{"compound": "KLaTi₂O₆", "space_group": "Amm2", "system": "initial space group Cm", "method": "MACE-MPA-0 (machine-learned potential)", "formation energy [eV atom⁻¹]": -3.2}
{"compound": "TiW₅Al₂", "space_group": "P4̄m2", "method": "DFT-PBEsol", "second-order elastic constant C33 [GPa]": 451.1, "second-order elastic constant C44 [GPa]": 108.9, "Hill-averaged Poisson ratio": 0.271, "longitudinal acoustic velocity (polycrystalline average) [km/s]": 5.461, "transverse wave speed cT in a polycrystalline solid [km/s]": 3.060, "Debye temperature ΘD from the average sound velocity [K]": 409.3}
{"compound": "chalcopyrite silver aluminum diselenide", "system": "uniaxially strained by -0.8% along [110]", "method": "DFT-r2SCAN", "calculated electronic band gap [eV]": 1.8, "lab value": "unstrained AgAlSe2 (I-42d): band gap 2.5 eV"}
{"compound": "Mo₂V₂STe₇", "space_group": "P3m1", "system": "uniaxially strained by -0.5% along [0001]", "method": "r2SCAN+D3(BJ)", "average DOS within approximately ±0.4 eV of the Fermi level [states/eV per atom]": 0.308, "DOS spin polarization near EF [%]": 20.52, "largest atomic spin magnetic moment [μB]": 1.205}
{"compound": "Hf₂ZrGeS₈", "space_group": "Cmmm", "method": "SevenNet-l3i5 (machine-learned potential)", "remark": "without LO-TO splitting", "highest phonon wavenumber at q = 0 (without LO–TO splitting) [cm^-1]": 383}
{"compound": "MoPt2-type VPt₂", "space_group": "Immm", "method": "DFT-r2SCAN", "formation energy [eV atom⁻¹]": -0.6, "lab value": "formation enthalpy -111.6 kJ/mol (direct synthesis calorimetry at 1473 K)"}
{"compound": "C₁₈H₄Cl₄As₄S₄", "space_group": "P1̄", "system": "uniaxially strained by +3% along [001]", "method": "r2SCAN+D3(BJ)", "energy relative to the unstrained structure [meV per atom]": 1.581, "applied uniaxial stress (σ > 0 for tension) [GPa]": 1.123}
{"compound": "TaMoNiAl", "space_group": "F4̄3m", "method": "PET-OMat-S (machine-learned potential)", "longitudinal acoustic velocity (polycrystalline average) [km/s]": 5.235, "transverse wave speed cT in a polycrystalline solid [km/s]": 2.627, "Debye temperature ΘD from the average sound velocity [K]": 356.5}
{"compound": "HfNAt", "space_group": "Pmmn", "method": "PET-MAD-S 1.6+D3(BJ) (machine-learned potential)", "remark": "without LO-TO splitting", "highest phonon wavenumber at q = 0 (without LO–TO splitting) [cm^-1]": 672}
{"compound": "Cs₂WO₃", "space_group": "P6̄2c", "method": "DFT-PBEsol", "lowest optical-branch frequency at the BZ center (negative for an imaginary mode) [cm^-1]": 34.35, "direction-averaged optical dielectric constant": 3.184, "orientationally averaged refractive index in the long-wavelength limit": 1.784, "double refraction (ne − no)": 0.180}
{"compound": "Hg₃SSe₂", "space_group": "P3m1", "system": "using the Cd₃SSe₂ cell parameters", "method": "HSE12", "calculated lowest direct bandgap [eV]": 0.243}
{"compound": "TaCo₂Al₅", "space_group": "I4/mmm", "method": "PBEsol+DMFT", "max. long-lived d moment (PM state) [μB]": 0.097, "maximum short-time (τ = 0) d-shell moment [μB]": 1.301, "quasiparticle mass renormalisation": 1.285}